{"compound": "CsY2H7 (cesium yttrium hydride)", "space_group": "Cmmm, No. 65", "method": "DFT (r2SCAN)", "computed band gap E_g [eV]": 2.75}
{"compound": "Hf2Co", "space_group": "I4/mcm", "method": "DFT (r2SCAN)", "N(E) within ~0.2 eV of E_F [states/eV per atom]": 0.942}
{"compound": "GeAsSe", "space_group": "Pnna, No. 52", "method": "r²SCAN+rVV10", "a-axis lattice constant [Å]": 5.085, "lattice parameter b [Å]": 10.19, "c lattice constant [Å]": 11.92, "ρ [g cm⁻³]": 4.876, "average nearest-neighbour interatomic distance [Å]": 2.395, "expt.": "a = 5.062, b = 10.117, c = 11.687 Å (diffraction, on the paper's own axes), density = 5.03 g/cm³ (X-ray density, X-ray diffraction)"}
{"compound": "Mo2ZnO4 (molybdenum zinc oxide)", "space_group": "Fd-3m, No. 227", "method": "PET-MAD-S 1.6 (machine-learned potential)", "average volume per atom [Å³ per atom]": 11.1}
{"compound": "C6H2Cl2O4", "space_group": "P21/c, No. 14", "system": "at 1.5 gigapascals", "method": "rVV10", "m_h* (harmonic average over directions) [m_e]": 2.469}
{"compound": "Al6PSb5", "space_group": "Pmmm, No. 47", "system": "at 1.5 gigapascals", "method": "BEEF-vdW", "average volume per atom [Å³ per atom]": 20.9}
{"compound": "Cd2ZnS2Se", "space_group": "P3m1", "system": "at 1.5 GPa", "method": "Stillinger-Weber (force field)", "remark": "without LO-TO splitting", "maximum zone-center phonon frequency (no LO-TO splitting) [cm^-1]": 431}
{"compound": "Sc4GaC2Pb", "space_group": "P-6m2, No. 187", "method": "DFT-PBEsol", "K_0 [GPa]": 95}
{"compound": "YGaI2Cl2", "space_group": "P-1, No. 2", "system": "-2% biaxial strain parallel to (001)", "method": "DFT-PBEsol", "computed band gap E_g [eV]": 1.56}
{"compound": "OsTe2Br12", "space_group": "C2/m, No. 12", "method": "hybrid DFT (HSE06)", "computed band gap E_g [eV]": 1.12}
{"compound": "Co-Ag compound Co2Ag", "space_group": "I4/mcm, No. 140", "method": "DFT-PBEsol", "ρ [g cm⁻³]": 9.028, "average nearest-neighbour interatomic distance [Å]": 2.252, "a-axis lattice constant [Å]": 5.708, "c lattice constant [Å]": 5.098, "average of the 10 shortest interatomic distances from the Ag site [Å]": 2.570}
{"compound": "C16H28AgN2O2", "space_group": "C2/c", "method": "CAM-B3LYP", "computed minimum direct energy gap [eV]": 1.788}
{"compound": "Co-Cu compound CoCu2", "space_group": "P-3m1, No. 164", "method": "PET-OMat-S (machine-learned potential)", "average volume per atom [Å³ per atom]": 11.5}
{"compound": "La6MoO12 (lanthanum molybdenum oxide)", "space_group": "R-3, No. 148", "method": "PET-OMat-S (machine-learned potential)", "C44 [GPa]": 52.70, "Poisson's ratio (Hill)": 0.305, "polycrystalline P-wave velocity [km/s]": 5.618, "transverse wave speed c_T in a polycrystalline solid [km/s]": 2.974, "θ_D^el [K]": 391.2}
{"compound": "PAt3", "space_group": "R-3, No. 148", "system": "+0.75% biaxial strain parallel to (0001)", "method": "rev-vdW-DF2", "average volume per atom [Å³ per atom]": 37.9}
{"compound": "K2NiF4-type Rb2NiF4", "system": "up-up-down magnetic order", "method": "WC", "magnetic moment [μB per atom]": 0.10}
{"compound": "Ni2Ge (dinickel germanide)", "space_group": "P4/nmm, No. 129", "method": "DFT-PBEsol", "enthalpy of formation [eV per atom]": -0.33, "expt.": "Ni2Ge (Pnma): formation enthalpy = -110.1 kJ/mol, or -0.3804 eV/atom"}
{"compound": "TiPdSi2", "space_group": "P4/mmm", "method": "DFT-PBEsol", "N(E) within ~0.2 eV of E_F [states/eV per atom]": 0.467, "average electron speed at the Fermi level [10⁵ m/s]": 4.376}
{"compound": "YNi2O6", "space_group": "P-31m", "method": "DFT (LDA)", "remark": "doubtful: it includes the strain energy of another functional's geometry", "enthalpy of formation [eV per atom]": -1.73}
{"compound": "GeC2N2Se2", "space_group": "P-1, No. 2", "method": "PBE0-1/3", "computed minimum direct energy gap [eV]": 3.947}
{"compound": "ZrAl3-type Pd3In", "system": "under uniaxial strain of +1.5% in the [001] direction", "method": "WC", "remark": "doubtful: the average over energy may be far from the value at the Fermi level itself, and can even change the other way", "N(E) within ~0.2 eV of E_F [states/eV per atom]": 0.440}
{"compound": "Y6WS12 (yttrium tungsten sulfide)", "space_group": "R-3, No. 148", "method": "GLLB-SC", "m_h* (harmonic average over directions) [m_e]": 0.678}
{"compound": "VZr2NbO8 (vanadium zirconium niobium oxide)", "space_group": "Cmm2, No. 35", "method": "optB88-vdW", "magnetic moment [μB per atom]": 0.17}
{"compound": "BaLuTe2F", "space_group": "P4/mmm", "method": "DFT-PBEsol", "K_0 [GPa]": 53}
{"compound": "FeCoNi6", "space_group": "Cmcm", "system": "-0.5% biaxial strain in the (010) plane", "method": "PBEsol+DMFT", "maximum long-time d-shell magnetic moment in the paramagnetic phase [μ_B]": 2.532, "largest instantaneous d-electron local moment [μ_B]": 2.755}
{"compound": "Ti3Te4 (titanium telluride)", "space_group": "R-3, No. 148", "system": "+2% equibiaxial strain in (0001), other strain components zero", "method": "hybrid DFT (HSE06)", "remark": "doubtful: the cell isn't fully relaxed", "ΔE vs. the undeformed cell [meV/atom]": 7.254, "half-trace of the in-plane stress tensor (compression negative) [GPa]": 0.678}
{"compound": "NaCuBi2O2S2", "space_group": "P-4m2, No. 115", "method": "N12-SX", "computed minimum direct energy gap [eV]": 1.911, "median photon energy hν for optical transitions [eV]": 5.766}
{"compound": "NiAu3In", "space_group": "I4mm", "system": "at 20 GPa", "method": "LAK", "computed band gap E_g [eV]": 0.00}
{"compound": "Nb (niobium)", "space_group": "Fd-3m, No. 227", "method": "PET-MAD-S 1.6 (machine-learned potential)", "θ_D^el [K]": 292.8, "expt.": "Nb (Im-3m): Debye temperature = 276 K (calorimetric, low-temperature limit)"}
{"compound": "Ni-Cu compound NiCu", "space_group": "Pm-3m, No. 221", "method": "revTPSS", "magnetic moment [μB per atom]": 0.11}
{"compound": "InSbSeTe2", "space_group": "R-3m, No. 166", "system": "33% unlike-species pairs, R-3m ordering", "method": "rev-vdW-DF2", "enthalpy of formation [eV per atom]": -0.24}
{"compound": "V-Au-Ag compound VAu2Ag6", "space_group": "C2/m, No. 12", "method": "DFT-PBEsol", "remark": "not the ground state", "N(E) within ~0.2 eV of E_F [states/eV per atom]": 0.577, "spin polarization near the Fermi level [%]": 35.72, "largest local spin magnetic moment μ_spin [μ_B]": 2.287}